PET-OMat-S (machine-learned potential) predicts that Ga6PAs2Sb3 (P3m1) (on the lattice of In6PAs2Sb3) (remark: without LO-TO splitting) has an ω_max(Γ) of 267 cm⁻¹. DFT-PBEsol predicts that ordered Ga0.5Al0.5Sb0.25P0.25As0.5 (Aem2) has a heat of formation of -0.30 eV per atom. SevenNet-l3i5 (machine-learned potential) gives Ru5Ni (P-3m1) (remark: without LO-TO splitting) an ω_max(Γ) of 251 cm⁻¹. DFT (LDA) predicts that NbMo3 (Cmmm) (+2% uniaxial strain along [010], other dimensions held) has a mean density of states in a window of roughly ±0.2 eV centred on EF of 0.523 states/eV per atom and a ⟨vF⟩ of 6.986 10⁵ m/s. Experiment gives SiO2 (amorphous) a band gap of 8.9 eV (approximate). DFT-PBEsol gives SiO2 (P6222) a computed band gap of 5.55 eV. PBE+D3(BJ) predicts that ordered Zr0.5Ti0.5NI (Pmm2) ([100] axis strained uniaxially by -0.8%) has a strain energy per atom of 0.716 meV atom⁻¹ and a uniaxial stress (tension positive) of -1.185 GPa. PET-OMat-S (machine-learned potential) predicts that Ni4AgCuSn2 (R-3m) has a cell volume per atom of 14.0 Å³ per atom. DFT-PBEsol gives ordered Li6W0.5Mo0.5N4 (P-4m2) a length of lattice vector a of 6.626 Å, a c-axis lattice parameter of 4.880 Å, a ρ of 3.683 g/cm3 and a mean distance to the closest neighbouring atom of 1.964 Å. HSE06@PBE gives Rb4SeS4 (P-43m) a computed minimum direct energy gap of 1.872 eV. DFT-PBEsol gives NbC2 (P6/mmm) (on the lattice of NbB2) a mean density of states in a window of roughly ±0.2 eV centred on EF of 0.508 states/eV per atom and a ⟨vF⟩ of 7.628 10⁵ m/s. As measured, Li2SrSiO4 (P3121) at ambient pressure has a = 5.023, c = 12.457 Å. DFT-PBEsol predicts that Li2SrSiO4 (P3121) (at 10 GPa) has a length of lattice vector a of 4.859 Å, a c-axis lattice parameter of 12.12 Å, a ρ of 3.892 g/cm3, a mean distance to the closest neighbouring atom of 1.795 Å, a shortest Li–X distance (X in the first shell) of 1.855 Å and a maximum first-shell Li–neighbour separation r_max of 1.941 Å. Experiment gives Ti (P63/mmc) a volume of 17.66 Å³/atom (diffraction). GFN1-xTB (tight binding) predicts that α-Ti has a cell volume per atom of 18.3 Å³ per atom. r2SCAN+rVV10 gives CdPbO2 (P4mm) (remark: doubtful) a hole conductivity effective mass (directional harmonic mean) of 0.692 mₑ. In experiments on As (R-3m), the Young's modulus is 39.8 GPa. r2SCAN+rVV10 gives As (Pm-3m) a mean density of states in a window of roughly ±0.2 eV centred on EF of 0.395 states/eV per atom, a ⟨vF⟩ of 16.52 10⁵ m/s, a G_Hill of 44.94 GPa, a polycrystalline Young's modulus (Hill) of 115.0 GPa, a relative energy vs. the Cmce polymorph of 120.4 meV atom⁻¹ and a Poisson's ratio from the Hill-averaged bulk and shear moduli of 0.280. optB88-vdW gives ordered In0.125Ga0.875Se (P3m1) a computed minimum direct energy gap of 0.518 eV. DFT-PBEsol predicts that half-Heusler TiCoAs (F-43m) (applied [001]–[110] shear of +4.5%) has a lowest optical phonon frequency at Γ (imaginary shown as negative) of 249.2 cm⁻¹. PET-OMAD-S (machine-learned potential) gives In4Ga2Sb3As3 (Cm) (remark: without LO-TO splitting) an ω_max(Γ) of 225 cm⁻¹. DFT-PBEsol gives Ga2AlSb3 (I-4m2) a me* of 0.03 mₑ. PET-OMat-S+D3(BJ) (machine-learned potential) gives In3GaSe2S2 (P3m1) a heat of formation of -0.53 eV per atom. SevenNet-l3i5 (machine-learned potential) gives Pd2GeAl (C222) a lowest optical phonon frequency at Γ (imaginary shown as negative) of -67.98 cm⁻¹. rVV10 predicts that ordered GeS0.5Te0.25Se0.25 (Pm) has a heat of formation of -0.28 eV per atom. CHGNet 0.3.0 (machine-learned potential) predicts that ReMoN2O2 (Pc) (remark: without LO-TO splitting) has an ω_max(Γ) of 660 cm⁻¹. SevenNet-0 (machine-learned potential) gives BiSc6InN8 (C2/m) a lowest optical phonon frequency at Γ (imaginary shown as negative) of 99.50 cm⁻¹. DFT-PBEsol gives Cs3BrI2 (I4/mmm) ((001) in-plane biaxial strain of -1.5%) a length of lattice vector a of 5.239 Å, a c-axis lattice parameter of 22.54 Å, a ρ of 3.933 g/cm3, a mean distance to the closest neighbouring atom of 3.670 Å, a shortest Br–X distance (X in the first shell) of 3.633 Å and a maximum first-shell Br–neighbour separation r_max of 3.705 Å. PBE+U predicts that VCrO2F2 (C2/c) has a length of lattice vector a of 11.99 Å, a unit cell dimension b of 5.089 Å, a c-axis lattice parameter of 5.694 Å and a β (conventional cell) of 90.70 deg. optB88-vdW gives HfSn3S7Se (Pm) (uniaxial ε_[100] = +2%, ε⊥ = 0) a computed band gap of 0.00 eV. DFT-PBEsol gives NbVGa6 (C2/m) a cell volume per atom of 15.0 Å³ per atom. DFT-PBEsol predicts that ZrTaN2 (P-3m1) has a ρ of 10.95 g/cm3, a mean distance to the closest neighbouring atom of 2.235 Å, a length of lattice vector a of 3.000 Å, a c-axis lattice parameter of 5.844 Å and an average Ta-site bond length (6 nearest neighbors) of 2.203 Å. Measurements on Re (hcp, P63/mmc) at ambient pressure find a melting point of 3167 °C. DFT (r2SCAN) gives hcp Re (at 10 GPa) a mean density of states in a window of roughly ±0.2 eV centred on EF of 0.780 states/eV per atom, a ⟨vF⟩ of 5.901 10⁵ m/s and a melting temperature of 3317 K. EAM (force field) predicts that NiW2 (Fm-3m) (remark: doubtful: the cell is unstable against strain in DFT) has a B0 of 194 GPa. PBE+D3(BJ) gives Ga2NP (P-6m2) a ρ of 4.465 g/cm3, a mean distance to the closest neighbouring atom of 2.111 Å, a length of lattice vector a of 3.657 Å, a c-axis lattice parameter of 5.924 Å and an average Ga-site bond length (3 nearest neighbors) of 2.111 Å. SevenNet-l3i5 (machine-learned potential) gives ordered Ca0.5Sr0.5ZrO3 (P4/mmm) a heat of formation of -3.12 eV per atom.